First-principles data

We ran PBEsol+D3(BJ)-ATM on TiNbC (space group P-3m1) (2 + 2 superlattice) and found that its volume is 13 Å³ per atom. We ran r²SCAN+rVV10 on Co2LiSi (space group Fm-3m, cubic) and found that its volume is 10 Å³ per atom. We ran SCAN+rVV10 on strontium superoxide (SrO4) (space group P2/m, monoclinic) and found that its computed band gap is 0.0 eV. When NiMnSe2 (space group P-4m2, tetragonal) is calculated with rev-vdW-DF2, the density of states within about 0.4 eV of the Fermi level is 0.775 states/eV per atom. When TiCo2Si2 (space group I4/mmm, tetragonal) is calculated with PBEsol, the volume is 12 Å³ per atom. When Pd2CaSiP (space group I4mm, tetragonal) is calculated with LAK (remark: doubtful: it includes the strain energy of another functional's geometry), the formation energy is -0.8 eV per atom. When SnGeO4 (space group Pmma) (2 + 2 superlattice) is calculated with PBEsol, the static dielectric constant is 14. We ran PBEsol on MoSe2F (space group R-3m) (remark: doubtful: the cell's symmetry or starting geometry may have kept it from a lower structure) and found that its density of states within about 0.4 eV of the Fermi level is 0.504 states/eV per atom. When Au2SrBaSi2 (space group P-6m2, hexagonal) (3/3 superlattice) is calculated with HSE06 (remark: doubtful: it includes the strain energy of another functional's geometry), the formation energy is -0.6 eV per atom. We ran PBEsol on tetragonal scheelite bismuth orthovanadate and found that its volume is 13 Å³ per atom. Measurements on BiVO4 (Pbcn) find a volume of 13.44 Å³/atom (diffraction). When HgHf2N (space group P63/mmc, hexagonal) is calculated with PBEsol, the density of states within about 0.4 eV of the Fermi level is 0.355 states/eV per atom. When Au2NiSr (space group R3m, rhombohedral) is calculated with vdW-DF-cx, the computed band gap is 0.0 eV. When Nb4ZrHfN2 (space group P4mm, tetragonal) (1/1 superlattice) is calculated with r2SCAN, the formation energy is -0.9 eV per atom. We ran HSE03 on In2BiYO6 (space group P-6m2, hexagonal) (2/2 superlattice) and found that its computed band gap is 2.0 eV. When HfZrIr3Ni3 (space group Pmm2) (1 + 1 superlattice) is calculated with optPBE-vdW (remark: doubtful: it includes the strain energy of another functional's geometry), the formation energy is -0.6 eV per atom. We ran r2SCAN on ZrHfPb2O6 (space group Amm2, orthorhombic) (2/2 superlattice) and found that its electron effective mass is 0.35 electron masses. When HgCd2Se2Te (space group Imm2, orthorhombic) is calculated with r2SCAN, the hole mass (harmonic mean over directions) is 0.107 m_e. When NiCuRh8 (space group P4/mmm, tetragonal) (1/1 superlattice) is calculated with PBEsol, the density of states within about 0.4 eV of the Fermi level is 1.410 states/eV per atom. When InScSe2 (space group R3m, rhombohedral) is calculated with SG4, the volume is 24 Å³ per atom. We ran PET-OMat-S (machine-learned potential) on CuMoTi2 (space group P4/mmm, tetragonal) and found that its formation energy is -0.1 eV per atom. We ran PET-OMat-S (machine-learned potential) on GaPdLaN (space group P4/nmm, tetragonal) and found that its bulk modulus is 106 GPa. We ran SevenNet-l3i5 (machine-learned potential) on YLuBi2O8 (space group C2) (1 + 1 superlattice) and found that its volume is 13 Å³ per atom. We ran rev-vdW-DF2 on CoRh2W (space group Ama2, orthorhombic) and found that its magnetic moment is 0.2 μB per atom. When a 2D slab of Te2Se (two monolayers stacked with a 180° twist, tellurium above tellurium) is calculated with HSE12s (remark: doubtful), the ionization energy is 5.9 eV. We ran r2SCAN on KRuO3 (space group Pm-3m) and found that its formation energy is -1.3 eV per atom. When GaAlFe2Mn4 (space group Pmmm, orthorhombic) (2/2 superlattice) is calculated with PBEsol+DMFT, the largest lasting moment of a d shell in the paramagnet is 2.031 μB and the largest instantaneous moment of a d shell is 2.715 μB. We ran HSE06 on PbCdAsP (space group P-4, tetragonal) (2/2 superlattice) and found that its computed band gap is 0.0 eV. We ran PBEsol on PdCo4 (space group Immm, orthorhombic) and found that its density of states within about 0.4 eV of the Fermi level is 1.058 states/eV per atom, its spin polarisation near the Fermi level is -65.84 % and its largest spin moment on one atom is 1.727 μB. We ran SevenNet-0 (machine-learned potential) on ordered Al0.5Ga0.5Te (space group P4/mmm, tetragonal) (1/1 superlattice) and found that its shear modulus (Hill average) is 23.14 GPa, its Young's modulus (Hill average) is 59.03 GPa, its Poisson's ratio (Hill average) is 0.275, its longitudinal speed of sound in a polycrystal is 3.717 km/s, its transverse speed of sound in a polycrystal is 2.069 km/s and its elastic Debye temperature is 228.6 K. When ordered Cr4In0.5Ga0.5 (space group P4/m, tetragonal) (1/1 superlattice) is calculated with PBEsol (remark: not the ground state; doubtful: two programs disagree under PBEsol), the extinction coefficient at 589 nm is 4.203. We ran LDA on B2AsP (space group P-4m2, tetragonal) (4/4 superlattice) and found that its electron effective mass is 0.35 electron masses. We ran r2SCAN on Ga4Co4CaSr (space group P2/c, monoclinic) (2/2 superlattice) and found that its volume is 18 Å³ per atom.